DFT (r2SCAN) predicts that Na2Al2As3 in P21/c has a volume of 22.7 Å³/atom. In the lab, it shows a volume of 22.70 Å³/atom (diffraction).